HSE06+BSE gives Xe in P63/mmc (at 8 GPa) a n(589 nm) with excitonic effects of 2.013. Experiment gives Xe (solid, Fm-3m) at ambient pressure a refractive index of 1.49 (40 K).
G0W0+BSE gives SrLa2SnO6 in R-3 a n(589 nm) with excitonic effects of 2.033.
G0W0+BSE gives C2H12F6N6Ti in C2/m (+2.4% equibiaxial strain in (001)) a n(589 nm) with excitonic effects of 1.469.
HSE06+BSE gives RbCdCl2Br in P4/mmm a n(589 nm) with excitonic effects of 2.024.
G0W0+BSE gives CS14 in R-3m (at 8 GPa) a n(589 nm) with excitonic effects of 3.018.
HSE06+BSE predicts that lead iron tantalate in Pmm2 (uniaxially strained by +2% along [001]) (remark: not the ground state) has a n(589 nm) with excitonic effects of 2.396.
HSE06+BSE predicts that Sr2ScNbO6 in P4/mcc has a n(589 nm) with excitonic effects of 2.268.
HSE06+BSE gives strontium metasilicate in Pm-3m (-0.5% equibiaxial strain in (001)) a n(589 nm) with excitonic effects of 1.978. When unstrained SrSiO3 (monoclinic) is measured, the refractive index is 1.599 (at 589 nm, smaller of two listed indices).
HSE06+BSE predicts that MgLu2SiO6 in R-3 has a n(589 nm) with excitonic effects of 2.025.
HSE06+BSE predicts that β-TaNO in P21/c (at 10 GPa) has a n(589 nm) with excitonic effects of 2.939.
HSE06+BSE predicts that In2Si2O7 in C2/m (-4.5% biaxial strain in the (010) plane) has a n(589 nm) with excitonic effects of 1.849.
G0W0+BSE gives Mg2GaAl3O8 in R3m (-2.4% equibiaxial strain in (10-10)) a n(589 nm) with excitonic effects of 1.753.
G0W0+BSE gives LiBiSi2O6 in R3 a n(589 nm) with excitonic effects of 2.153.
HSE06+BSE gives MgTl2CdF6 in P4/mmm (at 12 GPa) a n(589 nm) with excitonic effects of 1.940.
HSE06+BSE gives Mg4SiGeO8 in F-43m a n(589 nm) with excitonic effects of 1.785.
HSE06+BSE gives corundum-type gallium oxide (-1.2% equibiaxial strain in (10-10)) a n(589 nm) with excitonic effects of 1.997. In the lab, Ga2O3 (R-3c) shows a refractive index of 2.01 (film, 269 nm, at 633 nm, spectroscopic ellipsometry).
HSE06+BSE gives orthorhombic beryllium silicon nitride in Pna21 (-0.75% equibiaxial strain in (001)) a n(589 nm) with excitonic effects of 2.144.
HSE06+BSE gives calcium orthostannate in Pbam (+2% equibiaxial strain in (100)) a n(589 nm) with excitonic effects of 2.035.
HSE06+BSE gives H4Hg2N2BrCl in Pmm2 (-2.4% biaxial strain in the (001) plane) a n(589 nm) with excitonic effects of 2.131.
HSE06+BSE gives K2CaI4 in I4/mmm a n(589 nm) with excitonic effects of 2.017.
HSE06+BSE predicts that Al6N5As in R3 has a n(589 nm) with excitonic effects of 2.441.
HSE06+BSE gives CdSiN2 in I-42d a n(589 nm) with excitonic effects of 2.383.
HSE06+BSE gives NaYbSe2 in P63/mmc a n(589 nm) with excitonic effects of 2.719.
HSE06+BSE gives La2Y3LuO9 in P3m1 (+1.6% equibiaxial strain in (10-10)) a n(589 nm) with excitonic effects of 2.141.